{"formula": "Na4WSe4S", "sg": "P3", "xc": "DFT-r2SCAN", "theoretical band gap [eV]": 0.00}
{"formula": "CoF₆Fe", "sg": "P6/m", "xc": "r²SCAN+U", "magnetisation with spins free to turn [T]": 0.00, "net moment per magnetic atom with spins free to turn [μB]": 0.00}
{"formula": "F₈GeHf", "sg": "P2₁/c", "xc": "r²SCAN+rVV10", "density [g/cm³]": 4.55, "energy above competing phases [meV/atom]": 91, "cohesive energy [eV/atom]": 5.04}
{"formula": "PtS₃Si", "sg": "Pmma", "xc": "r²SCAN+rVV10", "density [g/cm³]": 5.15, "cohesive energy [eV/atom]": 4.65}
{"formula": "Co2GeO5", "sg": "Pnnm", "xc": "r²SCAN+U", "formation energy [eV/atom]": -1.34}
{"formula": "pyrite-type copper disulphide", "xc": "r²SCAN+rVV10", "volume [Å³/atom]": 15.9, "expt.": "volume = 16.17 Å³/atom (diffraction)"}
{"formula": "AlB₂FeRh₄Sc₂", "sg": "Pmc2₁", "xc": "DFT-r2SCAN", "formation energy [eV/atom]": -0.84}
{"formula": "hexagonal GeMnNi", "sg": "P6₃/mmc", "case": "(0001) surface", "xc": "DFT-r2SCAN", "work function [eV]": 3.83}
{"formula": "Mo₂NiO₆", "sg": "Pbcn", "xc": "r²SCAN+U", "shear modulus [GPa]": 81, "Young's modulus [GPa]": 213}
{"formula": "TiOs3", "sg": "R-3m", "xc": "DFT-r2SCAN", "density [g/cm³]": 17.68, "energy above competing phases [meV/atom]": 464, "cohesive energy [eV/atom]": 7.20, "states at Fermi level [per eV per atom]": 1.26}
{"formula": "BiMoO₄", "sg": "I-4m2", "xc": "r²SCAN+rVV10", "remark": "the magnetic order is undecided", "magnetic moment [μB/atom]": 0.00}
{"formula": "O₅RuTa", "sg": "P2/m", "xc": "r²SCAN+rVV10", "formation energy [eV/atom]": -1.99}
{"formula": "LaTi7O12", "sg": "Pca21", "xc": "r²SCAN+U", "theoretical band gap [eV]": 0.75}
{"formula": "Mn2RhIr", "sg": "Cmmm", "xc": "DFT-r2SCAN", "largest atomic moment [μB]": 3.54, "magnetisation [T]": 0.00, "size of the spin polarisation at Fermi level [%]": 0.00, "lead of parallel spins over the best other order [meV per magnetic atom]": -73}
{"formula": "ZrNH", "sg": "Pnma", "xc": "the relaxation of a second structure type (r²SCAN)", "theoretical change of the functional's gap to the ZrBeSi-type form [eV]": 0.57, "change of volume to the ZrBeSi-type form [%]": -4.1}
{"formula": "Ca₆NSi₂", "sg": "Fm-3m", "xc": "r²SCAN+rVV10", "shear modulus [GPa]": 39, "Young's modulus [GPa]": 90}
{"formula": "Ti2N2Se", "sg": "P63/mmc", "xc": "DFT-r2SCAN", "formation energy [eV/atom]": -1.51}
{"formula": "Cr₂Nb₃O₁₂W", "sg": "I4₁md", "xc": "r²SCAN+U", "density [g/cm³]": 6.27, "energy above competing phases [meV/atom]": 28}
{"formula": "LiMg₈Mn₂O₁₅ScV₃", "sg": "Cm", "xc": "DFT-HSE06", "formation energy [eV/atom]": -2.65}
{"formula": "AlAsIn₂P₂", "sg": "P1", "xc": "r²SCAN+rVV10", "volume [Å³/atom]": 24.4}
{"formula": "ordered CsGe₀.₅Si₀.₅", "sg": "C2/c", "xc": "DFT-HSE06", "theoretical band gap [eV]": 1.99}
{"formula": "C₃Sb₄", "sg": "P-43m", "xc": "r²SCAN+rVV10", "magnetic moment [μB/atom]": 0.00}
{"formula": "Ge₃LiMgN₅", "sg": "P2₁", "case": "spin-unpolarized", "xc": "DFT-r2SCAN", "density [g/cm³]": 4.70, "cohesive energy [eV/atom]": 4.44}
{"formula": "C₂Mn₄V₅", "sg": "I4/mmm", "xc": "DFT-PBEsol", "remark": "the magnetic order is undecided", "magnetic moment [μB/atom]": 0.07}